PbGeC2 in P-4m2 (+2% uniaxial strain along [110], other dimensions held) was studied in HSE06@PBE, where its calculated bandgap energy equals 0.95 eV. Sn4S7Se in R3m was studied in DFT-HSE06, where its calculated bandgap energy equals 1.72 eV. A nanosheet of SnSe (biaxially strained in plane by -2%) was studied in HSE03 (remark: doubtful: the k-points may have missed a band edge, or a crossing of bands), where its calculated bandgap energy equals 0.98 eV. Within DFT-PBE, KRbCd2O3 in R-3m (under 2 GPa) is found to have a calculated bandgap energy of 0.00 eV. Within HSE06@PBE, ZB InP ((001) plane strained biaxially by -3%) is found to have a calculated bandgap energy of 1.18 eV. As measured, unstrained InP (zincblende, F-43m) has a band gap of 1.34 eV (300 K, direct). LuAsO4 in I41/amd was studied in r2SCAN+rVV10, where its calculated bandgap energy equals 4.38 eV. Sr2TiN2Br2 in I4/mmm was studied in PBE+rVV10L (remark: doubtful: the gap is so narrow that the bands may be crossed or inverted), where its calculated bandgap energy equals 0.09 eV. TiIrO3 in R3c (under 5 GPa) was studied in DFT-r2SCAN, where its calculated bandgap energy equals 0.00 eV. Within PBE0, NaKHgTe2 in P-4m2 (cell parameters taken from NaAgHgTe2) is found to have a calculated bandgap energy of 1.81 eV. Within DFT-PBE, Tl2Te5 in I4/m is found to have a calculated bandgap energy of 0.36 eV. Within DFT-HSE06, a nanosheet of ordered Sc2Se1.5Te1.5 is found to have a calculated bandgap energy of 1.28 eV. Li2TaNbO6 in C2 ((100) plane strained biaxially by +1%) was studied in LAK, where its calculated bandgap energy equals 4.37 eV. Within PBE+D3(BJ), 2H-WSSe ((0001) plane strained biaxially by -1%) is found to have a calculated bandgap energy of 0.83 eV. Experimentally, WSSe (P3m1) has an optical gap of 1.9 eV (film, 1 layer, 0 K, photoluminescence). Pb2STe in R-3m was studied in DFT-HSE06, where its calculated bandgap energy equals 0.79 eV. Li2CdSiO4 in C2221 (uniaxially strained by +1% along [001]) was studied in HSE06@PBE, where its calculated bandgap energy equals 4.42 eV. MgTe in Fm-3m was studied in DFT-PBEsol, where its calculated bandgap energy equals 0.43 eV. As measured, MgTe (phase not stated) has a band gap of 3.49 eV.